Computed values

According to DFT (LDA), orthorhombic Ni2GeSi (Pmc21) (under biaxial strain of +1.5% in the (001) plane) has a lattice constant a of 3.446 Å, a lattice constant b of 5.662 Å, a lattice constant c of 5.067 Å, a density of 7.327 g/cm³, a mean distance to the nearest neighbour of 2.274 Å and a shortest distance from Ni to its first shell of neighbours of 2.251 Å. At the DFT-PBEsol level, hexagonal CoTe (P63/mmc) (in the unit cell of CrTe) shows a net magnetic moment of 0.40 μB/atom. According to DFT (r2SCAN), monoclinic HfZr2TiO8 (Cm) (-3.6% strain applied along the [100] axis) has an energy relative to the unstrained cell of 6.364 meV/atom and a uniaxial stress, positive in tension of -3.995 GPa. According to optB86b-vdW, orthorhombic FeRhNi2 (Pmm2) has a net magnetic moment of 1.18 μB/atom. At the DFT-PBEsol level, LiNbO3 (P4mm) shows a calculated smallest direct gap of 2.603 eV. Experiment gives LiNbO3 (R3c) a smallest direct gap of 3.8 eV (single crystal, optical absorption). According to revPBE, orthorhombic MgPbZr2S6 (Pmm2) has a calculated smallest direct gap of 1.674 eV. According to DFT-PBEsol, trigonal NbSiC2 (P3m1) (-1% strain applied along the [11-20] axis) has a mean transverse strain of 0.245 %. At the DFT (r2SCAN) level, LiCr3O8 (Pnnm) (+1% uniaxial strain along [001]) (remark: not the ground state) shows a longest distance from Cr to its first shell of neighbours of 1.974 Å and a mean transverse strain of -0.383 %. According to PBE+U, monoclinic Cd2CrP2O9 (Cc) has a volume of 15.0 Å³/atom. According to DFT (LDA), orthorhombic InGaAsSb (Pmm2) (-1.2% strain applied along the [100] axis) has a volume of 27.8 Å³/atom. At the LDA (VWN) level, orthorhombic GaAlN2 (Pmc21) shows a calculated smallest direct gap of 2.851 eV. At the DFT (LDA) level, orthorhombic NbRu2IrO8 (Cmm2) (+1% strain applied along the [001] axis) shows a density of states within about 0.4 eV of the Fermi level of 0.473 states/eV per atom, an energy relative to the unstrained cell of 0.662 meV/atom and a uniaxial stress, positive in tension of 2.446 GPa. According to MACE-MPA-0 (machine-learned potential), cubic BaCl2 (Fm-3m) (+1.5% uniaxial strain along [001], other dimensions held) has an energy relative to the unstrained cell of 1.092 meV/atom and a uniaxial stress, positive in tension of 0.679 GPa. According to PBE+D4, trigonal Al3B5N8 (P3m1) has a density of states within about 0.4 eV of the Fermi level of 0.169 states/eV per atom. According to MACE-MPA-0+D3(BJ) (machine-learned potential), monoclinic ZrSiO4 (P21/c) has a volume of 10.2 Å³/atom. When ZrSiO4 (I41/amd) is measured, the volume is 10.88 Å³/atom (diffraction). According to DFT-PBEsol, orthorhombic Mn2Fe3 (Fmmm) (under biaxial strain of -2.4% in the (001) plane) has a lattice constant a of 2.693 Å, a lattice constant b of 3.807 Å, a lattice constant c of 20.19 Å, a density of 8.904 g/cm³, a mean distance to the nearest neighbour of 2.331 Å and a shortest distance from Fe to its first shell of neighbours of 2.331 Å. According to PW91, ZB GaAs (under biaxial strain of +1% in the (110) plane) (remark: doubtful: the gap is so narrow that the bands may be inverted) has a mean electron effective mass of 0.02 m_e. Experimentally, unstrained GaAs (zincblende, F-43m) has an electron mass of 0.068 m_e. According to DFT-PBEsol, monoclinic AlGaO3 (Cm) has a lattice constant a of 5.610 Å, a lattice constant b of 9.831 Å, a lattice constant c of 5.008 Å, a density of 3.480 g/cm³, a mean distance to the nearest neighbour of 1.753 Å and a β of the conventional cell of 90.15 °. According to DFT (r2SCAN), trigonal SnGe (P3m1) (under biaxial strain of +2% in the (0001) plane) has an energy relative to the unstrained cell of 7.536 meV/atom and a mean in-plane stress, positive in tension of 2.160 GPa. According to HSE06@PBE, monoclinic Al2Ga2SbAs3 (Pm) has a calculated smallest direct gap of 1.263 eV. At the RPBE level, FePtCo6 (P4/mmm) shows a density of states within about 0.2 eV of the Fermi level of 1.125 states/eV per atom, a spin polarisation near the Fermi level of -69.42 % and a largest spin moment on one atom of 2.582 μB. According to DFT-PBE, rhombohedral Cd2PCl (R-3m) has a formation energy of -0.34 eV/atom. At the DFT-PBE level, cubic BaZrO3 (Pm-3m) shows a lowest optical phonon at the zone centre (negative if imaginary) of 98.99 cm⁻¹ and a mean electronic relative permittivity of 4.877. In the lab, it shows an electronic permittivity of 4. At the PET-MAD-S 1.6 (machine-learned potential) level, orthorhombic NaGeNO (Pca21) (+3% shear, axes [001] and [010]) shows an energy relative to the unstrained cell of 1.575 meV/atom and a shear stress of 1.305 GPa.